DFT (r2SCAN) run on MnS2 [Pa-3], on the lattice of MnSe2 finished: total magnetic moment per atom = 1.0 Bohr magnetons per atom
DFT (r2SCAN) run on ordered MoS₀.₅Se₁.₅, ultrathin sheet finished: a = 3.284 Å, b-axis lattice constant = 5.686 Å, average nearest-neighbour interatomic distance = 2.468 Å, out-of-plane distance between the outermost atoms = 3.364 Å, shortest bond length from Mo to its first coordination sphere = 2.404 Å, distance from molybdenum to the furthest atom in its first coordination sphere = 2.541 Å
GFN1-xTB (tight binding) run on zinc-blende BP [F-43m], -1.5% biaxial strain in the (111) plane finished: total energy per atom referenced to zero strain = 7.190 meV atom⁻¹, average in-plane stress (σxx + σyy)/2 (tensile > 0) = -6.614 GPa
PET-OMat-S (machine-learned potential) run on In2Pb [Fd-3m] finished: volume = 30 Å³/atom
DFT-PBEsol run on antiperovskite Ca₃PbO [Pm-3m, cubic] finished: ρ = 5.144 g/cm^3, average nearest-neighbour interatomic distance = 2.601 Å, a = 4.804 Å, mean Ca-site bond distance (CN = 2) = 2.402 Å; vs experiment: a = 4.85 Å (single crystal, 295 K, single-crystal X-ray diffraction)
PET-OMat-S (machine-learned potential) run on TaCu₂Al [P4mm, tetragonal] finished: formation energy from the elements = -0.1 eV/atom
DFT (LDA) run on SrTaNb2O6 [Amm2], -2% biaxial strain in the (100) plane finished: a = 2.949 Å, b-axis lattice constant = 11.38 Å, unit cell dimension c = 7.143 Å, ρ = 7.621 g/cm^3, average nearest-neighbour interatomic distance = 2.012 Å, shortest bond length from O to its first coordination sphere = 1.902 Å
DFT (r2SCAN) run on KNaAl₂Te₄ [I422, tetragonal] finished: c33 = 71.33 GPa, c44 = 12.87 GPa, ν_VRH = 0.256, longitudinal acoustic velocity (polycrystalline average) = 3.091 km s⁻¹, S-wave velocity of the polycrystalline material = 1.771 km s⁻¹, Debye temperature derived from elastic moduli = 186.1 K
DFT-PBE run on Zr₂CoSn₄ [Cmcm, orthorhombic] finished: formation energy from the elements = -0.4 eV/atom
DFT (r2SCAN) run on K₃B₂Ta₂NbO₁₂ [Amm2, orthorhombic] finished: a = 3.906 Å, b-axis lattice constant = 15.28 Å, unit cell dimension c = 8.818 Å, ρ = 4.959 g/cm^3, average nearest-neighbour interatomic distance = 1.841 Å
DFT-PBE run on NaLi₂F₃ [I4/mmm, tetragonal], -1% axial strain in the [001] direction finished: a = 3.104 Å, unit cell dimension c = 12.63 Å, ρ = 2.562 g/cm^3, average nearest-neighbour interatomic distance = 2.003 Å, shortest bond length from Na to its first coordination sphere = 2.195 Å, distance from sodium to the furthest atom in its first coordination sphere = 2.221 Å
DFT (r2SCAN) run on Bi₂TiAlO₆ [Fm-3m, cubic] finished: volume = 11 Å³/atom
DFT-PBE run on ZrMoP [P-62m, hexagonal], -1.6% isotropic strain within the (0001) plane (remark: doubtful: it includes the strain energy of another functional's geometry) finished: total energy per atom referenced to zero strain = 23.04 meV atom⁻¹
SevenNet-l3i5+D3(BJ) (machine-learned potential) run on ordered Hg₀.₅Zn₀.₅S [P3m1, trigonal] finished: bulk modulus K = 63 GPa
PBE+U run on Sc₂CrO₅ [Cmc2₁, orthorhombic] finished: a = 3.834 Å, b-axis lattice constant = 10.16 Å, unit cell dimension c = 10.33 Å
HSE06@PBE run on ordered W₀.₇₅Mo₀.₂₅O₃ [P4, tetragonal], +0.75% isotropic strain within the (001) plane finished: calculated lowest direct band-gap energy E_dir = 1.823 eV
DFT-PBE run on Zr₄C₃N [R-3m, rhombohedral], +1.6% isotropic strain within the (10-10) plane finished: a = 3.310 Å, unit cell dimension c = 32.94 Å, ρ = 6.538 g/cm^3, average nearest-neighbour interatomic distance = 2.321 Å, shortest bond length from Zr to its first coordination sphere = 2.299 Å, distance from zirconium to the furthest atom in its first coordination sphere = 2.415 Å
HSE06@PBE run on Na₂Li₂OSe [R3m, rhombohedral] finished: calculated energy gap = 2.6 eV
DFT-PBE run on ZrTaN₂ [P-6, hexagonal] (remark: doubtful) finished: density of states N(E) averaged over approximately EF ± 0.4 eV = 0.405 states/eV per atom
DFT-PBE run on Cd₂ZnS₃ [C2, monoclinic], +1% isotropic strain within the (001) plane finished: harmonic average of the effective mass of holes over crystal directions = 0.322 m_0
DFT-PBEsol run on CdZnTe2 [P3m1] finished: formation energy from the elements = -0.4 eV/atom
DFT-PBEsol run on TaWMoRu [F-43m, cubic], +2% isotropic strain within the (001) plane finished: ρ = 14.76 g/cm^3, average nearest-neighbour interatomic distance = 2.739 Å, shortest bond length from Ta to its first coordination sphere = 2.739 Å, distance from tantalum to the furthest atom in its first coordination sphere = 2.739 Å, εzz (z normal to the (001) plane) = -1.601 %
revPBE run on Sc3AlO6 [Cm] (remark: doubtful: it includes the strain energy of another functional's geometry) finished: formation energy from the elements = -3.1 eV/atom
DFT-PBEsol run on CdCu3O4 [Pm], at 5 GPa finished: volume = 11 Å³/atom